First-principles data

- Cs₂AuCdI [P4/nmm], at p = 6 GPa: HSE06 (remark: doubtful) density of electronic states g(E) within roughly 0.2 eV on either side of the Fermi level 0.140 states/eV per atom
- CsLuSeTe [R3m]: PBEsol (remark: without LO-TO splitting) highest phonon wavenumber at q = 0 (without LO–TO splitting) 158 cm⁻¹
- CaAlSi [P4/nmm]: N12 computed band gap Eg 0.00 eV; vs experiment: CaAlSi (phase not stated): band gap 0 eV (a metal, no gap)
- TaNi [P4/nmm], -0.75% (001) biaxial strain: HSE06 density of electronic states g(E) within roughly 0.2 eV on either side of the Fermi level 0.409 states/eV per atom, average band velocity magnitude at EF 5.809 10⁵ m/s, E_strain 1.909 meV atom⁻¹, mean biaxial stress (tension positive) -2.578 GPa
- MoNi₂Ru [P4/mmm]: PBEsol density of electronic states g(E) within roughly 0.2 eV on either side of the Fermi level 1.575 states/eV per atom, average band velocity magnitude at EF 2.567 10⁵ m/s, polycrystalline shear modulus in the Voigt-Reuss-Hill approximation 114.8 GPa, aggregate Young's modulus Y (VRH) 301.9 GPa, C11 437.1 GPa, C12 186.3 GPa
- BaAg₂P₂ [I4/mmm]: rSCAN density of electronic states g(E) within roughly 0.2 eV on either side of the Fermi level 0.224 states/eV per atom
- ordered Mg₀.₅Zn₀.₅O [P-4m2], at p = 15 GPa: r2SCAN computed band gap Eg 2.84 eV; vs experiment: Mg0.5Zn0.5O (alloy, P63mc): band gap 4.5 eV (film)
- W₈Al₃C [P422]: r2SCAN heat of formation 0.29 eV/atom